K2NiF4-type Ca2SiO4 (space group I4/mmm)
functional: r2SCAN
bulk modulus: 172 GPa
measured: Ca2SiO4 (P21/c): bulk modulus = 103 GPa (powder)

stibnite-type BiSbSe3
functional: r2SCAN+rVV10
bulk modulus: 30 GPa

cubic perovskite BaVO3
functional: r2SCAN
bulk modulus: 187 GPa

orthorhombic Ti3Ta2NbMn6Ge5Si (space group No. 38)
functional: r2SCAN
bulk modulus: 141 GPa

monoclinic Cs6GaBi3 (space group No. 11)
functional: r2SCAN+rVV10
bulk modulus: 13 GPa

tetragonal RbU2O6 (space group No. 99)
functional: r2SCAN+U
bulk modulus: 147 GPa

monoclinic NiAlO2 (space group No. 12)
functional: r2SCAN
bulk modulus: 181 GPa

trigonal Ni2Pd3 (space group No. 164)
functional: r2SCAN
bulk modulus: 181 GPa

monoclinic CoTiO3F (space group No. 9)
functional: r2SCAN+U
bulk modulus: 190 GPa

CaMg3Cd2Bi4 (space group P2/m)
functional: r2SCAN+rVV10
bulk modulus: 42 GPa

trigonal Fe3Sc5O12 (space group No. 157)
functional: r2SCAN
bulk modulus: 180 GPa

trigonal BaMg3Cd2Bi4 (space group No. 164)
functional: r2SCAN+rVV10
bulk modulus: 40 GPa

cubic Sc2InGa (space group No. 225)
functional: r2SCAN
bulk modulus: 76 GPa

Ti2CoPd5 (space group Cmcm)
functional: PBEsol
bulk modulus: 208 GPa

monoclinic MgNiMnO4 (space group No. 15)
functional: r2SCAN+U
bulk modulus: 144 GPa

tetragonal Y2Fe3CoSi4 (space group No. 129)
functional: r2SCAN
bulk modulus: 132 GPa

tetragonal Mn2Ir (space group No. 139)
functional: r2SCAN
bulk modulus: 137 GPa

hexagonal Fr6Te2S (space group No. 189)
functional: r2SCAN+rVV10
bulk modulus: 15 GPa

orthorhombic Cs2LaF5 (space group No. 62)
functional: r2SCAN
bulk modulus: 33 GPa

hexagonal ScMgCBr (space group No. 186)
functional: r2SCAN
bulk modulus: 79 GPa

monoclinic Cr2W2O9 (space group No. 15)
functional: r2SCAN
bulk modulus: 136 GPa

tetragonal Ti11SnN11 (space group No. 123)
functional: r2SCAN
bulk modulus: 204 GPa

cubic TiCo7 (space group No. 225)
functional: r2SCAN
bulk modulus: 192 GPa

orthorhombic neodymium chromite
functional: r2SCAN+U
bulk modulus: 193 GPa